First-principles data

trirutile MgTa2O6 / TPSS / average volume per atom: 11.6 Å3/atom; vs experiment: volume = 11.38 Å³/atom (diffraction)
A-type Gd2O3, (11-20)-plane biaxial strain: -0.8% / r2SCAN / magnetic moment per atom: 2.80 μB/atom
Zn4STe3 (R3m, rhombohedral) / Stillinger-Weber (force field) / average volume per atom: 26.1 Å3/atom
C6H9N3S2 (P21, monoclinic), (001)-plane biaxial strain: -1.2% / HSE12 / calculated lowest direct bandgap: 3.160 eV / hole conductivity effective mass (directional harmonic mean): 2.543 m0
C4Br4S3 (P-1) / HSE06+D3 / average volume per atom: 25.1 Å3/atom
BiAlCl6 (R-3, rhombohedral) / r2SCAN / average volume per atom: 24.5 Å3/atom; vs experiment: BiAlCl6 (P21/c): volume = 29.79 Å³/atom (diffraction)
Sc4SnTe3 (Pm-3m) / GAM / ΔE_f: -0.44 eV/atom
Hf4O4TeS3 (I4mm, tetragonal) / HSE06+D3(BJ) / calculated band-gap energy: 2.10 eV
MgCuZn2O4 (I-42m, tetragonal) / r2SCAN / unit-cell edge length a: 4.485 Å / c: 9.362 Å / density: 4.984 g cm⁻³ / average distance from each atom to its closest neighbor: 1.969 Å / shortest Cu–X distance (X in the first shell): 1.980 Å / longest Cu bond length in the first coordination shell: 1.980 Å
CsInTlBi (R3m), on the lattice of CsLiTlBi / MGGAC (remark: doubtful) / electron effective mass m*: 0.13 m0
BaNiBr6 (R-3m, rhombohedral) / PET-OMAD-S (machine-learned potential) / second-order elastic constant C44: 15.65 GPa / VRH Poisson's ratio: 0.308 / isotropic aggregate V_P: 2.818 km s⁻¹ / isotropic aggregate V_S: 1.483 km s⁻¹ / θ_D from elastic constants: 163.8 K
PrAgAl3 (I4mm) / r2SCAN / second-order elastic constant C13: 58.35 GPa / second-order elastic constant C33: 115.6 GPa / second-order elastic constant C44: 53.16 GPa / max. atomic spin moment m_s: 2.185 μ_B / VRH Poisson's ratio: 0.252 / isotropic aggregate V_P: 5.068 km s⁻¹